Calculated properties

We ran r²SCAN+U on zircon-type ScVO4 [I41/amd] and found that its volume is 11.7 Å³ per atom. As measured, it has a volume of 11.79 Å³/atom (296 K, diffraction).
We ran RPBE on Lu5W2N5 [I4/mmm, tetragonal] (compare: mixture) and found that its volume in RPBE is 14.33 Å³ per atom and its formation energy in RPBE is -1.240 eV per atom.
We ran PBEsol on Zr5CTe3 [Pnma] and found that its bulk modulus is 90 GPa.
We ran r2SCAN on Zn16Sn8Si8P31H [P1, triclinic] and found that its volume is 20.7 Å³ per atom.
When ilmenite KSbO3 is calculated with the study of doping limits (r²SCAN, against HSE06's band edges), the p-type doping limit above the valence-band top is 1.32 eV and the n-type doping limit below the conduction-band bottom is -0.19 eV.
When Ba2NbAs3 [Pnma, orthorhombic] is calculated with HSE06, the calculated least direct gap is 1.34 eV.
We ran r²SCAN+rVV10 on K2Ge2SiO7 [P2_1, monoclinic] and found that its net moment is 0.00 μB per atom.
When MgCdAs4 [F222, orthorhombic] is calculated with DD-r²SCANH with spin-orbit coupling, the calculated band gap is 1.56 eV.
When AgInSe2 [R-3m, rhombohedral] is calculated with HSE06, the calculated least direct gap is 0.22 eV and the calculated band gap with spin-orbit coupling is 0.10 eV. As measured, AgInSe2 (chalcopyrite, I-42d) has a band gap of 1.22 eV (300 K, optical absorption) and a band gap of 1.24 eV (300 K).
We ran r²SCAN+rVV10 on a NaMgAl13Te20(1-10) slab [P1, triclinic] and found that its surface energy is 0.30 J/m².
We ran HSE06 on La5YSc4Al5SiO23N [P1, triclinic] and found that its calculated band gap is 4.05 eV.
When BaTi10Tc8Ge2 [P4/nmm, tetragonal] is calculated with r2SCAN, the net moment is 0.00 μB per atom.
When LiCu4Mg10In5Te20 [I-4, tetragonal] is calculated with r²SCAN+rVV10, the density is 4.73 g/cm³, the energy above competing phases is 19 meV/atom and the cohesive energy is 3.19 eV/atom.
When Sr5AgAs3 [P6_3/mcm, hexagonal] is calculated with HSE06, the calculated band gap is 0.47 eV.
When HfTe2 [P-3m1, trigonal] is calculated with optB86b-vdW, the exfoliation energy is 25.2 meV/Å².
We ran RPBE on the (110) surface of NbW2Mo2As4 [P4/m] (slab: large) and found that its adsorption energy of H by RPBE is -0.24 eV, its adsorption energy of S by RPBE is -1.08 eV and its adsorption energy of H less that of S by RPBE is 0.84 eV.